Relaxed structures from a DFT study of Gd on La's site in LaAlO3 (R-3c)

They can include metastable forms and reference structures, such as a clean host or a free molecule. Learned potentials proposed many of the starting structures, and made any amorphous part.

A periodic cell (Al16GdLa15O48), relaxed in r2SCAN with forces of up to 0.14 eV/Å left:
80
Lattice="-5.3688 3.0997 8.7405 -5.3688 -3.0997 -8.7405 0 -6.1993 8.7405" pbc="T T T"
Al -5.367 -3.102 -8.729
Gd -5.342 -3.098 -5.498
Al -5.373 -6.182 -4.376
Al -8.039 -1.558 -4.384
Al -2.701 -1.556 -4.376
O -6.536 -2.394 -3.547
O -5.267 -4.722 -3.179
O -3.888 -2.415 -3.172
Al -5.367 -3.102 -2.21
O -6.84 -3.784 -1.2
O -5.474 -1.491 -1.194
La -5.365 -6.192 -1.104
La -2.691 -1.557 -1.108
La -8.055 -1.547 -1.089
O -4.15 -3.835 -0.914
O -6.585 -5.462 0.91
O -9.267 -0.815 0.903
O -3.903 -0.818 0.909
La -5.38 -3.095 1.092
O -5.276 -7.846 1.227
O -3.906 -5.509 1.192
O -7.976 -3.162 1.181
O -2.588 -3.151 1.175
O -6.592 -0.844 1.19
O -1.181 -0.837 1.247
Al -5.373 -6.212 2.189
Al -8.068 -1.543 2.183
Al -2.674 -1.54 2.191
O -6.853 -6.883 3.168
O -5.453 -4.593 3.193
O -9.563 -2.179 3.178
O -4.151 -2.249 3.177
O -8.209 0.063 3.187
O -2.797 0.067 3.182
La -8.049 -4.661 3.268
La -2.677 -4.645 3.278
La -5.361 0 3.272
O -6.844 -2.285 3.442
O -4.183 -6.977 3.459
O -1.465 -2.266 3.463
Al -5.372 -3.099 4.368
O -9.275 -3.917 5.276
O -3.911 -3.906 5.293
O -6.589 0.738 5.277
O -7.952 -6.271 5.549
O -2.6 -6.258 5.538
La -5.371 -6.21 5.458
O -6.593 -3.953 5.548
La -8.061 -1.552 5.456
O -5.281 -1.605 5.534
La -2.676 -1.54 5.458
O -1.22 -3.956 5.554
O -3.891 0.698 5.56
Al -2.686 -4.65 6.553
Al -8.051 -4.648 6.552
Al -5.37 -0.004 6.551
O -6.839 -0.697 7.545
O -9.523 -5.34 7.554
O -4.144 -5.349 7.554
La -5.37 -3.099 7.642
O -8.149 -3.038 7.56
O -2.768 -3.044 7.564
O -5.47 1.605 7.57
O -6.829 -5.383 7.816
O -1.456 -5.393 7.824
O -4.151 -0.743 7.814
Al -5.37 -6.198 8.733
Al -8.052 -1.55 8.739
Al -2.689 -1.551 8.734
O -6.594 -2.361 9.657
La -2.682 -4.656 9.836
La -8.059 -4.648 9.832
La -5.374 0.004 9.836
O -5.277 -4.71 9.915
O -3.902 -2.411 9.923
Al -5.373 -3.097 10.919
O -6.846 -3.799 11.917
O -5.455 -1.479 11.928
O -4.156 -3.835 12.191
La -5.376 -3.099 14.199

A periodic cell (Al16GdLa15O48, charge +2), relaxed in r2SCAN with forces of up to 0.19 eV/Å left:
80
Lattice="-5.3688 3.0997 8.7405 -5.3688 -3.0997 -8.7405 0 -6.1993 8.7405" pbc="T T T"
Gd -5.388 -3.356 -5.331
O -6.562 -2.343 -3.501
O -5.29 -4.692 -3.25
O -3.915 -2.406 -3.221
Al -5.368 -3.094 -2.212
La -5.363 -6.155 -1.192
O -6.816 -3.821 -1.212
O -5.444 -1.51 -1.176
La -8.035 -1.596 -1.111
La -2.718 -1.59 -1.144
O -4.13 -3.835 -0.961
Al -2.688 -4.647 -0.008
O -6.601 -5.58 0.849
O -9.28 -0.847 0.882
O -3.895 -0.804 0.913
O -2.551 -3.093 1.129
La -5.358 -3.041 1.068
O -3.947 -5.461 1.19
O -7.92 -3.175 1.155
O -6.597 -0.813 1.161
O -1.127 -0.679 1.266
O -4.837 -7.758 2.069
Al -5.483 -6.002 2.186
Al -8.057 -1.544 2.168
Al -2.657 -1.506 2.171
O -6.906 -6.733 3.211
O -5.447 -4.537 3.191
O -9.521 -2.274 3.182
O -4.107 -2.235 3.18
O -8.192 0.02 3.206
O -2.743 0.084 3.184
O -4.255 -7.073 3.306
La -8.108 -4.604 3.294
La -2.671 -4.598 3.252
La -5.341 -0.013 3.263
O -6.811 -2.264 3.415
O -1.428 -2.255 3.418
Al -5.376 -3.084 4.356
Al -0.019 -3.127 4.365
Al -8.008 1.461 4.364
O -9.344 -3.924 5.347
O -3.95 -3.904 5.296
O -6.586 0.729 5.284
O -2.702 -6.259 5.425
La -5.454 -6.179 5.502
O -1.27 -3.953 5.52
O -6.649 -3.947 5.51
La -8.026 -1.563 5.462
O -5.296 -1.608 5.518
La -2.719 -1.555 5.46
O -3.905 0.673 5.528
O -8.07 -6.266 5.596
Al -2.711 -4.647 6.532
Al -5.367 -0.023 6.533
Al -8.078 -4.642 6.572
O -4.119 -5.384 7.539
O -2.798 -3.053 7.55
O -6.817 -0.729 7.538
O -5.475 1.563 7.523
La -5.365 -3.09 7.62
O -8.123 -3.049 7.578
O -6.782 -5.403 7.738
O -9.539 -5.273 7.728
O -1.421 -5.381 7.844
O -4.126 -0.742 7.788
Al -5.363 2.942 8.644
Al -5.351 -6.198 8.716
Al -2.687 -1.568 8.718
O -6.61 -2.347 9.68
La -7.939 -4.664 9.786
La -2.755 -4.642 9.835
La -5.36 -0.031 9.816
O -5.287 -4.687 9.87
O -3.925 -2.368 9.923
Al -5.381 -3.098 10.917
O -6.859 -3.823 11.911
O -5.471 -1.508 11.951
O -4.184 -3.858 12.174
Al -2.685 -4.634 13.091
La -5.383 -3.11 14.167

A periodic cell (Al16GdLa15O48), relaxed in r2SCAN:
80
Lattice="-5.3688 3.0997 8.7405 -5.3688 -3.0997 -8.7405 0 -6.1993 8.7405" pbc="T T T"
Gd -5.378 -3.128 -5.461
Al -2.706 -1.563 -4.377
O -5.389 -4.514 -3.477
O -4.183 -2.178 -3.355
O -6.848 -2.294 -3.092
Al -5.378 -3.102 -2.203
O -3.924 -3.915 -1.27
La -5.374 -6.212 -1.082
O -6.597 -4.04 -1.063
La -8.058 -1.557 -1.093
La -2.691 -1.553 -1.091
O -5.349 -1.65 -0.964
Al -2.691 -4.655 -0.004
Al -5.377 -0.004 0.001
Al -0.01 -0.002 0.016
O -5.373 -7.656 0.956
O -8.069 -3.015 0.972
O -2.7 -3.01 0.963
O -4.15 -5.272 1.056
La -5.375 -3.105 1.097
O -6.843 -0.632 1.06
O -1.46 -0.611 1.074
O -6.836 -5.419 1.255
O -9.561 -0.739 1.312
O -4.144 -0.745 1.258
Al -5.373 -6.224 2.188
Al -8.073 -1.551 2.193
Al -2.678 -1.55 2.188
O -3.912 -7.003 3.111
O -6.605 -2.345 3.132
O -1.208 -2.33 3.106
O -6.549 -7.221 3.315
La -2.693 -4.659 3.276
La -8.065 -4.649 3.277
O -9.278 -2.497 3.314
O -3.916 -2.486 3.308
La -5.376 -0.008 3.282
O -5.384 -4.752 3.398
O -8.092 -0.097 3.405
O -2.647 -0.11 3.419
Al -5.374 -3.109 4.373
Al -0.004 -3.095 4.361
Al -2.675 1.53 4.366
O -8.066 -6.113 5.321
O -2.696 -6.124 5.344
O -5.376 -1.471 5.344
O -6.828 -3.731 5.433
O -1.455 -3.721 5.424
O -4.154 0.919 5.423
La -5.38 -6.218 5.453
La -8.058 -1.557 5.454
La -2.686 -1.556 5.461
O -4.14 -3.866 5.606
O -9.516 -3.84 5.624
O -6.84 0.784 5.615
Al -8.057 -4.656 6.556
Al -2.692 -4.654 6.554
Al -5.377 -0.009 6.559
O -6.61 -5.468 7.49
O -1.241 -5.454 7.497
O -3.92 -0.801 7.498
La -5.376 -3.11 7.643
O -9.287 -5.591 7.684
O -3.921 -5.577 7.682
O -6.604 -0.931 7.685
O -8.046 -3.199 7.777
O -2.683 -3.192 7.765
O -5.365 1.46 7.778
Al -2.693 -1.559 8.74
O -5.392 -4.567 9.709
La -8.065 -4.661 9.839
La -2.679 -4.661 9.835
O -4.148 -2.182 9.799
La -5.376 -0.004 9.833
O -6.832 -2.301 9.992
Al -5.374 -3.109 10.923
O -3.906 -3.916 11.856
O -6.599 -4.042 12.055
O -5.366 -1.648 12.144
La -5.376 -3.107 14.205

A periodic cell (Al40GdLa39O120), relaxed in r2SCAN:
200
Lattice="-2.6844 -4.6495 13.1107 8.0532 7.7492 8.7405 -13.4219 1.5498 4.3702" pbc="T T T"
Al 0.003 0.001 0.017
Gd 0.001 -0.021 3.248
O -2.863 0.061 3.195
La -5.369 0.001 3.273
O 1.258 2.428 3.453
Al -2.669 1.54 4.362
Al -8.053 1.555 4.373
O -1.216 0.642 5.216
O -6.633 0.685 5.312
La -2.671 -1.539 5.457
O -2.517 3.031 5.545
O 2.845 3.048 5.536
O -7.895 3.053 5.531
La -5.366 3.104 5.466
La -0.002 3.087 5.463
O -9.323 0.784 5.565
O -3.93 0.762 5.559
Al 0.003 0 6.536
Al -10.752 0.01 6.559
Al -5.363 -0.003 6.557
Al -2.682 4.648 6.558
Al 2.682 4.649 6.557
O -1.427 -0.756 7.545
O -6.789 -0.764 7.562
La -8.04 1.55 7.644
O -10.989 1.608 7.57
O -5.515 1.602 7.578
O -0.172 1.605 7.559
O -9.475 3.861 7.557
O -4.093 3.875 7.57
O 1.278 3.873 7.571
La 5.365 6.195 7.638
La -2.691 1.551 7.659
O -9.477 -0.66 7.81
O -4.106 -0.683 7.811
O -6.78 3.971 7.799
O -1.407 3.985 7.805
O 3.968 3.986 7.802
Al -8.057 -1.546 8.741
Al -2.687 -1.548 8.737
Al -10.756 3.092 8.739
Al -5.369 3.103 8.744
Al -0.003 3.101 8.739
O -1.268 -2.412 9.674
O -9.33 2.214 9.662
O -3.963 2.227 9.688
O 1.4 2.218 9.681
O -1.277 6.878 9.687
O 4.105 6.87 9.675
La -10.748 0.013 9.833
La -5.373 -0.001 9.843
La -0.001 0.004 9.836
La -8.058 4.65 9.837
La -2.686 4.657 9.841
La 2.685 4.654 9.838
O -3.949 -2.334 9.925
O -13.249 -0.056 9.915
O -7.898 -0.054 9.911
O -2.536 -0.05 9.906
O -11.997 2.323 9.935
O -6.643 2.322 9.916
O -1.277 2.322 9.913
O -5.216 4.6 9.906
O 0.152 4.598 9.91
O -3.964 6.978 9.915
O 1.414 6.974 9.916
O 6.821 6.989 9.977
Al -5.367 -3.1 10.931
Al -8.057 1.549 10.924
Al -2.686 1.553 10.93
Al 2.682 1.551 10.927
Al -5.372 6.2 10.929
Al 0.003 6.201 10.927
Al 5.382 6.211 10.935
O -10.89 -1.496 11.942
O -5.522 -1.495 11.942
O -0.147 -1.494 11.94
O -9.47 0.782 11.934
O -4.096 0.78 11.94
O 1.275 0.782 11.942
O -8.213 3.154 11.938
O -2.834 3.154 11.945
O 2.53 3.154 11.943
O -6.776 5.42 11.939
O -1.406 5.43 11.944
O 3.971 5.42 11.939
La -8.052 -1.554 12.015
La -13.42 -1.547 12.011
La -2.681 -1.548 12.009
La -10.738 3.098 12.016
La -5.369 3.099 12.018
La 0 3.099 12.018
La -2.681 7.748 12.011
O -5.535 7.804 11.955
O -0.152 7.8 11.955
O -4.095 -3.773 12.193
O -12.156 0.877 12.181
O -6.78 0.877 12.174
O -1.41 0.872 12.171
O -4.087 5.53 12.166
O 1.282 5.528 12.168
Al -10.738 0.001 13.111
Al -5.368 -0.003 13.113
Al 0.001 -0.004 13.113
Al -8.051 4.651 13.113
Al -2.685 4.65 13.113
Al 2.686 4.651 13.112
O -9.324 -0.872 14.048
O -3.951 -0.891 14.043
O -3.945 8.414 14.027
O -6.652 3.763 14.052
O -1.281 3.771 14.056
O 4.085 3.768 14.057
La -10.739 -3.094 14.207
La -5.365 -3.101 14.217
La -2.687 1.548 14.21
La 2.679 1.549 14.209
La -8.055 1.553 14.208
La -5.362 6.212 14.209
La -0.003 6.205 14.208
O -7.9 -3.153 14.28
O -2.518 -3.196 14.342
O -12.004 -0.783 14.289
O -6.639 -0.78 14.289
O -1.274 -0.795 14.284
O -10.585 1.5 14.279
O -5.213 1.492 14.284
O 0.144 1.494 14.281
O -9.332 3.882 14.285
O -3.964 3.871 14.279
O 1.405 3.874 14.281
O -2.533 6.146 14.288
O 2.836 6.148 14.277
O -7.88 6.155 14.285
Al -2.686 -1.566 15.305
Al -13.421 -1.546 15.297
Al -8.053 -1.549 15.297
Al -5.371 3.103 15.296
Al -0.002 3.1 15.297
O -14.844 -2.304 16.311
O -9.469 -2.319 16.301
O -4.102 -2.326 16.297
O -8.207 0.056 16.314
O -2.841 0.055 16.31
O -6.774 2.329 16.315
O -1.41 2.331 16.314
O 3.961 2.321 16.311
O -5.528 4.719 16.306
O -0.156 4.708 16.313
O 5.217 4.701 16.318
O -4.127 7.021 16.297
La -10.739 -0.003 16.389
La -5.367 -0.007 16.388
La -0.005 -0.006 16.39
La -8.055 4.647 16.386
La -2.683 4.645 16.383
La 2.687 4.65 16.386
O -12.152 -2.23 16.544
O -9.456 2.433 16.539
O -4.089 2.437 16.539
O 1.28 2.43 16.538
O -6.782 -2.221 16.552
O -6.754 7.137 16.555
Al -2.687 1.549 17.484
Al 2.683 1.55 17.483
Al -8.052 1.551 17.484
Al -5.369 6.219 17.477
O -12.013 0.677 18.424
O -6.646 0.665 18.425
O -1.283 0.67 18.427
O -3.959 5.325 18.411
O 1.412 5.325 18.419
La -13.433 -1.553 18.586
O -7.897 3.049 18.649
La -5.37 3.107 18.576
La -0.002 3.102 18.578
O -6.647 5.429 18.646
O -9.328 0.778 18.659
O -3.967 0.774 18.65
O 1.406 0.779 18.659
O -2.535 3.046 18.652
O 2.842 3.048 18.653
O -1.272 5.419 18.654
Al -10.742 -0.002 19.665
Al -8.054 4.652 19.667
Al -2.684 4.652 19.664
O -10.896 1.595 20.693
O -5.522 1.605 20.687
O -0.157 1.602 20.688
O -4.096 3.884 20.679
O 1.271 3.879 20.673
La -8.052 1.549 20.757
La -2.685 1.547 20.755
O -6.774 3.98 20.906
O -1.409 3.978 20.913
Al -5.371 3.104 21.851
Al 0.003 3.101 21.851
O -9.334 2.223 22.798
La -8.052 4.653 22.949
O -5.225 4.601 23.02

A periodic cell (Al40GdLa39O120, charge +2), relaxed in r2SCAN:
200
Lattice="-2.6844 -4.6495 13.1107 8.0532 7.7492 8.7405 -13.4219 1.5498 4.3702" pbc="T T T"
O 0.613 1.565 2.059
O -2.861 0.046 3.226
O 1.23 2.302 3.248
Gd 0.011 -0.246 3.414
Al -8.027 1.536 4.36
Al -2.674 1.55 4.362
O -1.252 0.64 5.257
O -6.66 0.668 5.346
O 2.736 3.069 5.359
O -9.348 0.821 5.543
O 1.378 0.813 5.515
O -7.894 3.065 5.497
La -5.365 3.087 5.473
La -0.054 3.088 5.515
O -3.962 0.791 5.553
O -2.535 3.038 5.555
Al 0.005 -0.004 6.545
Al 2.651 4.637 6.524
Al -5.358 -0.01 6.557
Al -2.691 4.647 6.569
O -6.746 -0.817 7.573
O -1.38 -0.827 7.552
O -10.947 1.537 7.63
La -8.021 1.518 7.65
O -5.525 1.58 7.599
O -0.185 1.581 7.578
O -9.436 3.783 7.566
O -4.056 3.832 7.596
O 1.312 3.804 7.557
La 5.306 6.156 7.61
La -2.706 1.542 7.662
O 3.986 3.939 7.701
O -9.435 -0.675 7.77
O -4.067 -0.683 7.78
O -6.745 3.981 7.763
O -1.357 3.99 7.754
Al -2.683 -1.56 8.73
Al -5.366 3.094 8.746
Al 0.002 3.096 8.738
Al -10.688 3.001 8.753
O -1.315 -2.447 9.724
O -9.349 2.204 9.733
O -3.995 2.198 9.718
O 1.374 2.203 9.704
O -1.307 6.868 9.724
O 4.102 6.875 9.702
La -10.714 -0.034 9.846
La -5.375 -0.01 9.839
La 0.018 0.005 9.831
La -8.056 4.634 9.823
La -2.682 4.646 9.829
La 2.691 4.649 9.829
O -3.982 -2.305 9.92
O -13.238 -0.036 9.857
O -7.881 -0.047 9.883
O -2.509 -0.043 9.877
O -6.68 2.361 9.903
O -1.311 2.374 9.896
O -5.197 4.596 9.885
O 0.18 4.613 9.873
O -4.006 7.008 9.9
O 1.393 7.009 9.907
O 6.875 7.152 10.029
Al -5.362 -3.102 10.946
Al -8.044 1.536 10.936
Al -2.68 1.556 10.92
Al 2.689 1.556 10.922
Al -5.378 6.171 10.909
Al 0.015 6.192 10.922
Al 5.391 6.222 10.93
O -5.557 -1.511 11.945
La -2.664 -1.508 11.938
O -9.423 0.712 11.944
O -4.05 0.725 11.948
O -6.746 5.341 11.926
O -1.371 5.381 11.943
O 4.008 5.372 11.93
O -5.591 7.749 11.933
La -8.055 -1.559 12.021
O -10.901 -1.523 11.97
O -0.141 -1.507 11.961
O 1.321 0.731 11.952
La -10.738 3.084 12.018
O -8.227 3.108 11.982
La -5.373 3.086 12.008
O -2.85 3.135 11.969
La 0.011 3.101 12.007
O 2.519 3.134 11.964
La -2.648 7.714 12.004
La 2.685 7.742 12.024
O -0.154 7.771 11.977
O -12.11 0.887 12.13
O -6.735 0.886 12.147
O -1.365 0.893 12.128
O -4.058 5.543 12.136
O 1.317 5.528 12.134
O -4.008 -3.708 12.269
Al -5.371 9.139 13.031
Al -10.733 -0.006 13.107
Al -5.367 -0.018 13.104
Al -0.004 -0.003 13.111
Al -8.046 4.636 13.095
Al 2.689 4.645 13.104
Al -2.681 4.654 13.104
O -3.977 -0.992 14.005
O -3.982 8.405 14.04
O -9.364 -0.886 14.092
O -6.675 3.75 14.087
O -1.309 3.762 14.079
O 4.061 3.757 14.081
La -10.736 -3.1 14.207
La -5.429 -3.114 14.236
O -10.564 1.525 14.237
La -8.045 1.545 14.203
La -2.669 1.608 14.18
La 2.691 1.554 14.193
La -5.351 6.148 14.208
O -7.844 6.212 14.207
La 0.01 6.19 14.206
O 2.851 6.157 14.249
La 5.354 6.197 14.21
O -7.896 -3.138 14.252
O -12.049 -0.738 14.264
O -6.668 -0.745 14.285
O -1.35 -0.738 14.27
O -5.171 1.479 14.271
O 0.162 1.511 14.261
O -3.994 3.916 14.271
O 1.379 3.913 14.274
O -9.358 3.954 14.274
O -2.517 6.162 14.255
Al -8.062 -1.553 15.304
Al -13.422 -1.543 15.304
Al -2.809 -1.36 15.311
Al -5.365 3.086 15.303
Al 0.007 3.11 15.295
Al -2.69 7.748 15.293
O -9.436 -2.372 16.309
O -4.14 -2.22 16.326
O -8.215 0.036 16.343
O -2.84 0.09 16.34
O -6.741 2.277 16.325
O -1.367 2.303 16.328
O -5.547 4.687 16.332
O -0.159 4.686 16.332
O 5.201 4.673 16.345
O -4.1 6.948 16.301
O -14.836 -2.286 16.449
La -10.723 0.012 16.373
La -5.43 0.013 16.424
La 0.025 0.058 16.369
La -8.059 4.643 16.382
La -2.673 4.646 16.391
La 2.68 4.646 16.387
O -12.1 -2.232 16.484
O -6.781 -2.226 16.535
O -9.42 2.442 16.496
O 1.313 2.432 16.519
O -4.055 2.463 16.519
O -6.734 7.11 16.519
Al 2.692 1.54 17.482
Al -8.061 1.553 17.486
Al -2.692 1.569 17.491
Al -5.371 6.164 17.491
Al 0.006 6.187 17.479
O -3.989 5.308 18.45
O 1.384 5.286 18.442
La -13.27 -1.576 18.534
O -12.06 0.658 18.465
O -6.694 0.653 18.471
O -1.33 0.68 18.46
O -9.376 0.825 18.639
O -4.012 0.808 18.635
O 1.357 0.806 18.629
O -7.89 3.064 18.622
La -5.368 3.095 18.586
O -2.532 3.063 18.641
La -0.011 3.108 18.58
O -6.675 5.467 18.649
O -1.304 5.455 18.646
O 2.885 3.041 18.672
Al -10.733 -0.003 19.666
Al -8.053 4.645 19.661
Al -2.685 4.642 19.674
O -10.924 1.575 20.706
O -5.528 1.584 20.714
O -0.15 1.563 20.719
O -9.425 3.827 20.699
O -4.065 3.844 20.711
O 1.321 3.821 20.691
La -8.052 1.534 20.753
La -2.688 1.552 20.761
La -5.366 6.196 20.759
O -6.742 3.986 20.877
O -1.37 3.974 20.877
Al -5.375 3.095 21.859
Al 0.002 3.093 21.851
O -9.379 2.169 22.807
La -8.046 4.642 22.902
O -5.254 4.607 23.035

A periodic cell (Al16GdLa15O48, charge +2), relaxed in HSE06 with forces of up to 0.12 eV/Å left:
80
Lattice="-5.3688 3.0997 8.7405 -5.3688 -3.0997 -8.7405 0 -6.1993 8.7405" pbc="T T T"
Gd -5.375 -3.349 -5.331
O -6.572 -2.363 -3.505
O -5.26 -4.7 -3.246
O -3.912 -2.391 -3.211
Al -5.368 -3.096 -2.213
La -5.36 -6.155 -1.198
O -6.816 -3.835 -1.222
O -5.478 -1.505 -1.186
La -8.038 -1.601 -1.11
La -2.726 -1.581 -1.148
O -4.125 -3.806 -0.95
Al -2.69 -4.648 -0.011
O -6.601 -5.61 0.832
O -9.287 -0.873 0.874
O -3.897 -0.823 0.9
O -2.512 -3.095 1.13
La -5.351 -3.036 1.063
O -3.952 -5.435 1.2
O -7.883 -3.183 1.165
O -6.595 -0.8 1.169
O -1.124 -0.665 1.272
O -4.791 -7.709 2.099
Al -5.493 -5.982 2.187
Al -8.053 -1.545 2.169
Al -2.654 -1.507 2.169
O -6.905 -6.748 3.203
La -2.664 -4.593 3.247
O -5.486 -4.518 3.178
O -9.516 -2.299 3.172
O -4.11 -2.25 3.166
O -8.217 0.024 3.201
O -2.788 0.086 3.175
O -4.243 -7.041 3.305
La -8.108 -4.606 3.295
La -5.338 -0.013 3.268
O -6.808 -2.238 3.431
O -1.429 -2.239 3.435
Al -5.377 -3.082 4.357
Al -8.005 1.461 4.365
O -9.35 -3.955 5.338
O -3.952 -3.936 5.271
O -6.591 0.701 5.274
O -2.659 -6.265 5.437
La -5.452 -6.183 5.5
O -6.649 -3.938 5.519
O -1.27 -3.939 5.531
La -8.027 -1.566 5.464
O -5.264 -1.617 5.533
La -2.727 -1.554 5.46
O -3.909 0.685 5.54
O -8.04 -6.276 5.606
Al -2.712 -4.649 6.532
Al -5.367 -0.023 6.536
Al -8.079 -4.647 6.573
O -4.121 -5.394 7.529
O -2.838 -3.045 7.536
O -6.817 -0.743 7.53
O -5.511 1.572 7.515
La -5.368 -3.093 7.619
O -8.158 -3.047 7.571
O -6.779 -5.382 7.75
O -9.539 -5.285 7.732
O -4.127 -0.714 7.811
O -1.412 -5.352 7.857
Al -5.367 2.939 8.643
Al -5.35 -6.2 8.713
Al -2.686 -1.57 8.719
O -6.619 -2.378 9.666
La -7.932 -4.671 9.781
La -2.747 -4.648 9.831
La -5.361 -0.04 9.823
O -5.257 -4.697 9.879
O -3.927 -2.36 9.93
Al -5.382 -3.101 10.916
O -6.858 -3.84 11.903
O -5.503 -1.507 11.942
O -4.182 -3.835 12.186
Al -2.689 -4.638 13.09
Al -5.387 -0.034 13.105
La -5.39 -3.111 14.161

A periodic cell (Al16GdLa15O48), relaxed in HSE06:
80
Lattice="-5.3688 3.0997 8.7405 -5.3688 -3.0997 -8.7405 0 -6.1993 8.7405" pbc="T T T"
Al -5.368 -3.101 -8.73
Gd -5.343 -3.104 -5.498
Al -5.373 -6.185 -4.376
Al -8.042 -1.558 -4.383
Al -2.698 -1.555 -4.376
O -6.542 -2.417 -3.555
O -5.23 -4.723 -3.176
O -3.888 -2.396 -3.16
Al -5.368 -3.101 -2.206
O -6.845 -3.799 -1.216
O -5.511 -1.485 -1.2
La -5.366 -6.197 -1.108
La -2.688 -1.559 -1.108
La -8.054 -1.549 -1.094
O -4.153 -3.81 -0.894
O -6.583 -5.487 0.891
O -9.267 -0.841 0.884
O -3.901 -0.843 0.89
La -5.377 -3.097 1.095
O -5.235 -7.845 1.228
O -3.899 -5.494 1.207
O -7.934 -3.167 1.188
O -2.544 -3.158 1.182
O -6.587 -0.833 1.205
O -1.183 -0.819 1.258
Al -5.372 -6.211 2.188
Al -8.066 -1.544 2.183
Al -2.676 -1.542 2.19
O -6.853 -6.907 3.152
O -5.499 -4.589 3.185
O -4.155 -2.268 3.16
O -9.559 -2.206 3.164
O -8.246 0.067 3.181
O -2.838 0.069 3.178
La -8.049 -4.663 3.268
La -2.681 -4.648 3.272
La -5.358 -0.002 3.268
O -4.177 -6.941 3.478
O -6.843 -2.259 3.463
O -1.462 -2.236 3.481
Al -5.371 -3.099 4.367
O -9.273 -3.941 5.257
O -3.908 -3.935 5.269
O -6.587 0.714 5.258
O -2.559 -6.263 5.546
La -5.374 -6.205 5.46
O -5.241 -1.61 5.543
La -8.064 -1.547 5.461
La -2.683 -1.541 5.459
O -7.914 -6.275 5.554
O -6.589 -3.935 5.566
O -1.216 -3.941 5.567
O -3.887 0.714 5.577
Al -8.052 -4.649 6.551
Al -2.686 -4.65 6.553
Al -5.37 -0.002 6.552
O -9.526 -5.357 7.538
O -4.151 -5.364 7.536
O -6.841 -0.715 7.53
La -5.364 -3.103 7.637
O -8.189 -3.035 7.553
O -2.808 -3.037 7.555
O -5.509 1.61 7.563
O -6.832 -5.357 7.837
O -1.461 -5.367 7.845
O -4.153 -0.717 7.836
Al -5.37 -6.198 8.734
Al -8.053 -1.55 8.739
Al -2.688 -1.551 8.734
O -6.59 -2.389 9.635
La -2.686 -4.652 9.838
La -8.063 -4.649 9.838
La -5.373 0.011 9.839
O -5.238 -4.716 9.923
O -3.899 -2.392 9.939
Al -5.372 -3.098 10.92
O -6.849 -3.814 11.901
O -5.5 -1.474 11.918
O -4.157 -3.807 12.214
La -5.377 -3.096 14.206

A periodic cell (Al16GdLa15O48, charge +1, net moment 1 μB), relaxed in HSE06:
80
Lattice="-5.3688 3.0997 8.7405 -5.3688 -3.0997 -8.7405 0 -6.1993 8.7405" pbc="T T T"
Gd -5.409 -3.232 -5.469
O -6.537 -2.391 -3.545
O -5.234 -4.704 -3.212
O -3.881 -2.38 -3.153
Al -5.362 -3.096 -2.21
O -6.833 -3.81 -1.223
O -5.507 -1.489 -1.188
La -5.358 -6.174 -1.131
La -8.06 -1.569 -1.09
La -2.688 -1.563 -1.102
O -4.148 -3.816 -0.909
Al -2.686 -4.652 -0.003
Al -10.725 -0.025 0.011
O -6.585 -5.483 0.888
O -9.27 -0.837 0.898
O -3.904 -0.837 0.898
La -5.371 -3.079 1.085
O -3.905 -5.508 1.192
O -7.931 -3.16 1.168
O -2.56 -3.157 1.181
O -6.592 -0.815 1.207
O -1.182 -0.84 1.233
O -5.239 -7.845 1.315
Al -5.41 -6.168 2.164
Al -8.067 -1.545 2.177
Al -2.679 -1.542 2.178
O -6.864 -6.841 3.179
O -5.437 -4.603 3.196
O -4.141 -2.251 3.173
O -9.551 -2.23 3.159
O -8.257 0.067 3.198
O -2.781 0.08 3.162
La -8.06 -4.645 3.269
La -2.661 -4.619 3.26
La -5.336 0 3.269
O -4.165 -6.984 3.418
O -6.836 -2.272 3.445
O -1.448 -2.231 3.469
Al -8.04 -7.749 4.356
Al -5.365 -3.099 4.369
Al -8.027 1.508 4.379
O -9.287 -3.94 5.277
O -3.91 -3.908 5.285
O -6.581 0.728 5.272
La -5.423 -6.204 5.502
O -2.623 -6.244 5.48
O -6.6 -3.955 5.542
O -5.274 -1.612 5.544
La -8.051 -1.549 5.464
La -2.699 -1.546 5.47
O -7.959 -6.281 5.579
O -1.223 -3.943 5.56
O -3.886 0.689 5.553
Al -2.697 -4.636 6.547
Al -5.366 -0.002 6.548
Al -8.058 -4.645 6.557
O -4.142 -5.371 7.534
O -8.163 -3.028 7.545
O -6.834 -0.699 7.543
O -5.474 1.615 7.55
O -9.521 -5.324 7.589
La -5.366 -3.1 7.636
O -2.8 -3.044 7.564
O -6.811 -5.365 7.809
O -1.446 -5.377 7.839
O -4.142 -0.728 7.818
Al -5.365 -6.196 8.738
Al -2.683 -1.552 8.731
O -6.596 -2.384 9.646
La -8.035 -4.652 9.818
La -2.7 -4.641 9.839
La -5.369 -0.013 9.821
O -5.241 -4.709 9.911
O -3.905 -2.384 9.935
Al -5.374 -3.102 10.922
O -6.85 -3.825 11.901
O -5.496 -1.483 11.926
O -4.158 -3.819 12.207
Al -5.369 -0.001 13.107
La -5.357 -3.092 14.205
